Calculated properties

* Ga4PAsSb2 in Pmm2, No. 25, +1.5% axial strain in the [010] direction: HSE06 calculated band gap 0.62 eV
* indium gallium aluminum phosphide InGa2AlP4 in P-42m, No. 111, in the InGa2AlAs4 lattice: PBEsol+D3(BJ) calculated band gap 0.77 eV
* cubic BaF2 in Fm-3m, +0.8% biaxial strain in the (110) plane: optB88-vdW calculated band gap 6.64 eV [experiment: unstrained BaF2 (Fm-3m): band gap 10.5 eV]
* PbSnSSe in R3m, +1.6% biaxial strain in the (0001) plane: HSE06 calculated band gap 0.15 eV
* ordered Zn0.5Cd0.5Te in Pmc2_1, No. 26: HSE06 calculated band gap 1.82 eV
* Sn3Ge in Fm-3m: r2SCAN calculated band gap 0.00 eV
* hexagonal hafnium diboride, +3% [11-20] uniaxial strain, lateral dimensions fixed: PBEsol calculated band gap 0.00 eV [experiment: unstrained HfB2 (P6/mmm): band gap 0 eV (a metal, no gap)]
* HgCd4SeTe4 in R3m, No. 160, (0001)-plane biaxial strain: +0.75%: HSE06 calculated band gap 0.78 eV
* YCuSn in P63mc, on the lattice of YAuSn: optB86b-vdW calculated band gap 0.00 eV
* GaBAs2 in R3m, +0.5% biaxial strain in the (10-10) plane: SOGGA11-X calculated band gap 2.71 eV
* calcium zinc oxide Ca2Zn5O7 in R3m, No. 160: HSE06 calculated band gap 2.48 eV
* Y2PdRh intermetallic in P4/mmm, No. 123: PBEsol+DMFT calculated band gap 0.00 eV
* Sb2BiPTe2Se4 in Cm, No. 8: RS-DDH calculated band gap 0.58 eV
* titanium platinum silicide TiPtSi in F-43m, No. 216, (110)-plane biaxial strain: +1%: DD-RSH-CAM calculated band gap 1.40 eV
* Ti2AgCuAl2 in P-6m2: HSEsol+SOC calculated band gap 0.00 eV
* Pt7Ni intermetallic in Fm-3m, No. 225, (001)-plane biaxial strain: +2%: HSE06 calculated band gap 0.00 eV
* Na2HgTe in Fm-3m: MS2 calculated band gap 0.85 eV
* tin lead silicide Sn3PbSi2 in Imm2, No. 44, (100)-plane biaxial strain: +2.4%: PBEsol calculated band gap 0.00 eV
* SbInSe3 in P2_1/m, No. 11, in the SbInS3 lattice: HSE03 calculated band gap 0.53 eV [experiment: unstrained SbInSe3 (α, orthorhombic): band gap 1.1 eV]
* K2AgOBr in P4/mmm, No. 123, in the K2NaOBr lattice: DD-RSH-CAM calculated band gap 3.42 eV
* silica (SiO2) in P2_1/c, No. 14, (001)-plane biaxial strain: -1.6%: HISS calculated band gap 8.62 eV [experiment: unstrained SiO2 (quartz, P3121): band gap 9.0 eV (approximate)]
* scandium gallium nitride Sc4Ga3N7 in R3m, No. 160, in the Sc4In3N7 lattice: r²SCAN+SOC calculated band gap 1.09 eV
* LaGa2 intermetallic in I4_1/amd, No. 141: r2SCAN calculated band gap 0.00 eV [experiment: LaGa2 (P6/mmm): band gap 0 eV (a metal, no gap)]
* cesium silver rhodium fluoride CsAg2RhF6 in R-3, No. 148: HSE06 calculated band gap 3.93 eV
* SnSiSSe3 in P3m1: SCAN calculated band gap 0.69 eV
* MgZr2Au in P4mm: PBEsol calculated band gap 0.00 eV
* LaCuTe2 in P-421m: HSE06 calculated band gap 1.72 eV
* BaSr4Ca intermetallic in P4/mmm, No. 123: r2SCAN calculated band gap 0.00 eV
* La2SSeH2 in P-3m1, No. 164: QSGW calculated band gap 3.44 eV
* CuAu-type In0.5Ga0.5P: DD-RSH-CAM calculated band gap 1.69 eV [experiment: In0.5Ga0.5P (phase not stated): band gap 1.83 eV (p-type)]
* hafnium tungsten zirconium silicide HfW2ZrSi4 in Pm, No. 6: LDA calculated band gap 0.00 eV
* dizirconium carbide (Zr2C) in P-31m, No. 162: WC calculated band gap 0.00 eV